2H-lead iodide (carriers: electrons) was studied in PBEsol, with HSE06's band energies, where its relative contribution of acoustic phonons to the electron resistivity equals 0.0 % and its n-type density-of-states effective mass from HSE06 bands equals 0.46 mₑ.

Within PBE, PdPtBi (I4/mmm) is found to have a crystallographic density D_x of 14.28 g/cm3, an E_hull (compound itself excluded from the hull) of 29 meV atom⁻¹, a cohesive energy per atom of 4.13 eV atom⁻¹ and an electronic density of states at the Fermi level N(E_F) of 0.56 per eV per atom.

Within RPBE against the same mixture, Cl6 Li1 Mg2 Na1 (No. 146) (compare: mixture) is found to have a RPBE reaction energy for formation from the competing phases of 52 meV atom⁻¹.

Ca3 Li2 Na7 O4 (No. 164) was studied in r2SCAN, where its cell volume per atom equals 21.4 Å³ per atom.

Within r2SCAN+rVV10, cesium metaphosphate (No. 14) is found to have a calculated smallest valence-to-conduction band separation at the same k-point of 6.16 eV.

Within r2SCAN, La2 O6 W1 (No. 68) is found to have a low-frequency dielectric constant of 14.4.

Within rev-vdW-DF2, Mo2 Nb7 Pd1 (No. 166) is found to have an E_f of -0.08 eV atom⁻¹.

K2SnSe3 (Pnma) was studied in r2SCAN+rVV10, where its crystallographic density D_x equals 3.84 g/cm3 and its cohesive energy per atom equals 3.26 eV atom⁻¹. Measurements on K2SnSe3 (triclinic, P-1) find a density of 3.53 g/cm³ (single crystal, calculated from X-ray cell).

YRuAsO (P4/nmm) was studied in PBEsol, where its square-wire resistivity ρ (w = 8 nm, T = 300 K) equals 35.4 uOhm cm.

Within time-dependent LDA, rock-salt MgS (Fm-3m) is found to have an energy of the dominant peak in the electron energy-loss spectrum from time-dependent DFT of 17.5 eV.

Within derived from harmonic phonons (r2SCAN+U, with PBEsol+U's Born charges), Co1 Ni1 O2 (No. 166) is found to have a harmonic C_V per unit volume at 298 K from r2SCAN with a Hubbard U correction of 3.61 MJ/(m³·K).

Au3 Lu1 (No. 59) was studied in r2SCAN, where its net magnetic moment μ equals 0.00 μB per atom.

Within r2SCAN, H1 Nb1 Ru3 (No. 221) is found to have a phonon-limited resistivity at 300 K along the most conductive direction (r2SCAN) of 11.40 uOhm cm.

Cl1 Cu1 O2 Sr2 (No. 166) was studied in r2SCAN, where its crystallographic density D_x equals 3.99 g/cm3, its E_hull (compound itself excluded from the hull) equals -1 meV atom⁻¹ and its cohesive energy per atom equals 4.80 eV atom⁻¹.

Within r2SCAN+D4, Ge2 I4 Te3 (No. 166) is found to have an E_f of -0.17 eV atom⁻¹.

Na2ZnSe2 (Cmc21) was studied in HSE06, where its calculated smallest valence-to-conduction band separation at the same k-point equals 2.62 eV. Measurements on Na2ZnSe2 (Ibam) find a band gap of 2.9 eV (powder, diffuse reflectance).

RbBaLaTi3O9 (Cm) was studied in r2SCAN, where its E_f equals -3.33 eV atom⁻¹.

Cs3 Nb1 O8 (No. 121) was studied in r2SCAN+rVV10, where its cell volume per atom equals 18.4 Å³ per atom.

Within r2SCAN, averaged at 300 K, Cu1 La1 Se2 (No. 14) is found to have an average hole effective mass of 0.49 mₑ.

terbium monosulfide (No. 225) was studied in r2SCAN, where its crystallographic density D_x equals 7.47 g/cm3 and its electronic density of states at the Fermi level N(E_F) equals 0.42 per eV per atom. Experimentally, it has a density of 7.56 g/cm³ (NaCl type).

Mg1 Pt2 V1 (No. 123) was studied in r2SCAN, where its crystallographic density D_x equals 12.90 g/cm3, its E_hull (compound itself excluded from the hull) equals 42 meV atom⁻¹, its cohesive energy per atom equals 5.19 eV atom⁻¹ and its electronic density of states at the Fermi level N(E_F) equals 0.41 per eV per atom.

Within r2SCAN+rVV10 with independent particles and HSE06's gap, As1 Ru1 Se1 (No. 14) is found to have an IPA optical dielectric constant of 16.70, a variation of the optical absorption onset with polarisation of 0.22 eV and an optical absorption coefficient α at 589 nm of 23.58 per μm.

Cl3 Li1 (No. 62) was studied in r2SCAN, where its crystallographic density D_x equals 1.82 g/cm3, its E_hull (compound itself excluded from the hull) equals 71 meV atom⁻¹ and its cohesive energy per atom equals 2.39 eV atom⁻¹.

Within G0W0 from r2SCAN, As1 Cs1 H1 Na1 (No. 156) is found to have a minimum over k of E_c(k) − E_v(k) in r2SCAN-based G0W0 of 2.52 eV and an E_g,dir − E_g (G0W0 on r2SCAN) of 0.17 eV.

Br4 N1 Nb1 Pb1 (No. 5) was studied in r2SCAN+rVV10 (remark: or more), where its maximum directional electron effective mass equals 50 mₑ.

As1 Br2 Hg2 Rb1 (No. 115) was studied in r2SCAN, without spin-orbit coupling, averaged at 300 K, where its average hole effective mass equals 0.42 mₑ.

Within the Bethe-Salpeter equation (on r2SCAN's bands), K1 Li1 S3 Ti1 (No. 15) is found to have an E_b^BSE (lowest singlet exciton) of 0.361 eV, a splitting between the lowest singlet and the lowest bright exciton of 0.000 meV, an energy of the first non-dark singlet exciton relative to the lowest singlet of 0.000 meV, a total oscillator strength per unit volume of the lowest-energy bright exciton of 0.84 per nm³, an oscillator strength f of the lowest-energy bright exciton, maximized over light polarization of 2.5 per nm³ and an exciton singlet–triplet splitting of 64.2 meV.

Br4 Cl4 Ga1 I1 (No. 1) was studied in rev-vdW-DF2, where its cell volume per atom equals 32.6 Å³ per atom.

Ag1 Al2 As1 Se2 (No. 119) (temperature: 300, carriers: holes, doping: 19) was studied in AMSET in r2SCAN with spin-orbit coupling, where its μ_h (AMSET, 300 K) equals 32 cm²/(V s), its AMSET thermopower at 300 K for 10¹⁹ cm⁻³ hole doping equals 346 μV K⁻¹ and its maximum p-type power factor at 300 K from AMSET equals 13.9 μW/(cm K²).

Be1 Br1 Cl1 (No. 65) was studied in HSE06, where its calculated band-gap energy equals 5.49 eV.

Ir2 Sn2 Ti2 Zn1 (No. 160) was studied in r2SCAN, where its E_f equals -0.60 eV atom⁻¹.

AgNO3 (R3c) was studied in HSE06, where its calculated smallest valence-to-conduction band separation at the same k-point equals 3.76 eV.